[DFT-PBE] orthorhombic AgCd2InS4 (Pmn2_1, no. 31): conduction-band effective mass = 0.11 m₀
[DFT-PBE] tetragonal La2CoVS6 (P4/mmm, no. 123): near-Fermi-level density of states (DOS, window half-width ≈ 0.2 eV) = 0.661 states/eV per atom, electron spin polarization in an energy window around E_F = 81.81 %, max. atomic spin moment m_s = 1.167 μB
[DFT (LDA)] cubic CsRbSnCl6 (F-43m, no. 216): conduction-band effective mass = 0.40 m₀
[MACE-MPA-0 (machine-learned potential)] orthorhombic tridymite (SiO2) (C222_1, no. 20), (001) biaxial strain, ε = +2%: volume per atom = 16 A^3/atom [experiment: unstrained SiO2 (C2221): volume 15.08 Å³/atom (diffraction)]
[r2SCAN+D3(BJ)] tetragonal MgZnO2 (P4/mmm, no. 123), [110] axis strained uniaxially by -0.8%: computed band gap = 2.1 eV [experiment: Mg0.5Zn0.5O (alloy): band gap 4.5 eV (film, metastable solid solution)]
[HSE06@PBE] zinc-blende GaP (F-43m, no. 216), (001) biaxial strain, ε = -1%: computed band gap = 2.2 eV [experiment: unstrained GaP (cubic, F-43m): band gap 2.26 eV (300 K)]
[DFT (LDA)] trigonal WSnS3Se (P3m1, no. 156): formation energy from the elements = -0.4 eV atom⁻¹
[DFT (r2SCAN)] KZnLaH6 (P3m1): volume per atom = 11 A^3/atom
[DFT-PBE] Zn3S2Se (P3m1), +2.4% biaxial strain in the (11-20) plane, other dimensions held (remark: doubtful): ε(0) = 11
[DFT (LDA)] NiO, isolated sheet: magnetic moment = 0.5 μB per atom
[DFT (r2SCAN)] orthorhombic Ni2GaAs (Pmn2_1, no. 31) (remark: doubtful): density of states at the Fermi level = 0.369 states/eV per atom
[DFT-PBEsol] trigonal YAlN2 (P3m1, no. 156): conduction-band effective mass = 0.25 m₀
[PET-OMat-S (machine-learned potential)] orthorhombic Zr2O3S (Pmm2, no. 25), (001) biaxial strain, ε = +1%: volume per atom = 17 A^3/atom
[rev-vdW-DF2] tetragonal ZnCu2SnO4 (P4mm, no. 99), pressure: 6 GPa: volume per atom = 12 A^3/atom
[WC] orthorhombic Ru3Co (Pmm2, no. 25), at the lattice parameters of Ru3Rh: magnetic moment = 0.1 μB per atom
[mBJ] monoclinic SnGe4Si7 (Cm, no. 8), [010] axis strained uniaxially by +1.5%: harmonic average of the effective mass of holes over crystal directions = 0.201 m₀
[vdW-DF-C09] tetragonal AgNi3Al4 (P4/mmm, no. 123): near-Fermi-level density of states (DOS, window half-width ≈ 0.2 eV) = 0.324 states/eV per atom
[PBE+D3(BJ)] monoclinic Sn2SiGe7C10 (C2, no. 5): computed band gap = 1.5 eV
[PET-OMat-S (machine-learned potential)] orthorhombic RuPdNiSi6 (Imm2, no. 44): formation energy from the elements = -0.3 eV atom⁻¹
[PET-MAD-S 1.6 (machine-learned potential)] Au3In3N2P2 (P4mm): formation energy from the elements = 0.6 eV atom⁻¹
[DFT-PBE] WMoZn12 (R-3m), -4.5% biaxial strain in the (0001) plane, other dimensions held: magnetic moment = 0.0 μB per atom
[DFT (r2SCAN)] TaTeSe, isolated sheet, at the lattice parameters of MoTeSe: near-Fermi-level density of states (DOS, window half-width ≈ 0.2 eV) = 0.912 states/eV per atom
[DFT (r2SCAN)] hexagonal CrMoCN (P-6m2, no. 187): volume per atom = 9 A^3/atom
[MACE-MPA-0 (machine-learned potential)] monoclinic ZrTi3Mo4Si8 (C2, no. 5), [100] axis strained uniaxially by -0.75% (remark: doubtful: it relaxed to a cell whose proportions differ from the given one's by over 8%): volume per atom = 16 A^3/atom
[DFT (r2SCAN)] hexagonal TaVCo6 (P-6m2, no. 187), pressure: 4 GPa: volume per atom = 11 A^3/atom
[DFT-PBEsol] anticotunnite Cs2S: volume per atom = 39 A^3/atom [experiment: volume 39.93 Å³/atom (diffraction)]
[hybrid DFT (HSE06)] ScSbTe3, isolated sheet (remark: doubtful): computed minimum direct band gap = 1.392 eV
[DFT-PBE] Li2AgAuPd2O4 (Pmm2), +2% biaxial strain in the (100) plane: distance from silver to the furthest atom in its first coordination sphere = 2.289 angstrom, out-of-plane strain normal to (100) = -1.109 %
[SevenNet-0 (machine-learned potential)] rutile HfO2: volume per atom = 13 A^3/atom [experiment: HfO2 (P21/c): volume 11.53 Å³/atom (diffraction)]
[DFT (r2SCAN)] tetragonal TiNbN2 (P4/mmm, no. 123): near-Fermi-level density of states (DOS, window half-width ≈ 0.2 eV) = 0.442 states/eV per atom, Fermi velocity averaged over the Fermi surface = 8.084 10⁵ m/s
[DFT (r2SCAN)] trigonal Pd3P2S8 (P-3m1, no. 164): computed minimum direct band gap = 1.804 eV
[DFT-PBEsol] Sn2CGe (Pmn21): unit-cell edge length a = 3.883 angstrom, lattice constant b = 7.996 angstrom, lattice constant c = 5.506 angstrom, D_calc = 6.256 g/cc, nearest-neighbor distance averaged over all atoms = 2.298 angstrom, min. Ge–1NN distance = 2.575 angstrom